Sr2HfCrO6 [P4/mmm]
functional: DFT (PBEsol)
formation energy: -2.95 eV per atom

NbCrC [P3m1]
functional: DFT-LDA
formation energy: -0.26 eV per atom

Hg2Zn2SeTe3 [Pm]
functional: DFT (PBE)
theoretical band gap: 0.00 eV

La2Si2O7 [P21/m]
functional: AM05
remark: doubtful: it includes the strain energy of another functional's geometry
formation energy: -3.18 eV per atom

HfZrSnS6 (hafnium zirconium tin sulfide) [No. 156]
functional: LAK
remark: doubtful: it includes the strain energy of another functional's geometry
formation energy: -1.39 eV per atom

CuPt-ordered Ga0.5Al0.5As
functional: GW (G0W0@PBE)
theoretical smallest direct gap: 1.722 eV

ordered LaGa0.5Al0.5O3 [No. 148]
functional: PBE+D3
theoretical smallest direct gap: 4.415 eV

Tl2TeI6 [No. 225]
functional: HSE06@PBE
theoretical band gap: 1.77 eV
experimental value: Tl2TeI6 (P21/c): optical gap = 1.47 eV (optical)

B3P2N, sheet
functional: DFT (r2SCAN)
ionization potential: 4.52 eV

CuMnCl4 [Cmmm]
functional: DFT (PBEsol)
net magnetic moment: 0.67 μB per atom

Mn2AlBi3 intermetallic [No. 187], at 9 GPa
functional: DFT (r2SCAN)
net magnetic moment: 1.13 μB per atom

HgMg4S3Se2 [R3m]
functional: MACE-MPA-0 (machine-learned potential)
shear modulus (Hill average): 15.44 GPa
Young's modulus (Hill average): 41.97 GPa
elastic constant C11: 77.45 GPa
elastic constant C12: 38.89 GPa
elastic constant C13: 33.75 GPa
elastic constant C33: 78.96 GPa

ordered BaAgP0.5Sb0.5 [No. 187], cell parameters taken from Ba2Ag2PAs
functional: MS2
remark: doubtful
density of states within about 0.2 eV of the Fermi level: 0.115 states/eV per atom

indium monoiodide, atomically thin sheet
functional: DFT (PBEsol)
ionization potential: 4.94 eV

Ag5NiSn2 intermetallic [No. 25]
functional: PET-OMat-S (machine-learned potential)
remark: without LO-TO splitting
highest zone-center phonon frequency: 156 cm⁻¹

InGa2As3 [C2221]
functional: DFT (PBEsol)
volume: 24.4 Å³ per atom

LiNbO3-type InFeO3, +2% isotropic strain within the (11-20) plane
functional: SevenNet-l3i5 (machine-learned potential)
remark: not the ground state
volume: 12.0 Å³ per atom
experimental value: unstrained InFeO3 (P63/mmc): volume = 11.67 Å³/atom (296 K, diffraction)

Sn2SbBr [No. 187], cell parameters taken from Sn2SbCl
functional: DFT-LDA
remark: doubtful: differences from other cells or methods may come from unequal k-meshes, smearings or other settings
shear modulus (Hill average): 13.35 GPa
Young's modulus (Hill average): 37.04 GPa
elastic constant C11: 63.16 GPa
elastic constant C12: 46.77 GPa
elastic constant C13: 53.22 GPa
elastic constant C33: 59.04 GPa

Zr4NbN5 (zirconium niobium nitride) [No. 71]
functional: PET-OMat-S (machine-learned potential)
volume: 11.9 Å³ per atom

TaCo2Ni intermetallic [No. 25]
functional: PET-OMat-S (machine-learned potential)
formation energy: -0.08 eV per atom

Pb5SnSe6 (lead tin selenide) [No. 10], +1.6% isotropic strain within the (010) plane
functional: GFN1-xTB (tight binding)
energy relative to the unstrained cell: 7.010 meV/atom
mean in-plane stress, positive in tension: 2.709 GPa

TiWN2 [P-6m2], P-6m2 order with 25% unlike pairs
functional: DFT-LDA
volume: 9.6 Å³ per atom

YScSi2O7 [No. 5]
functional: DFT (PBEsol)
theoretical band gap: 4.72 eV

WC-type vanadium(III) nitride
functional: PET-OMat-S (machine-learned potential)
lowest optical phonon at the zone centre (negative if imaginary): 569.4 cm⁻¹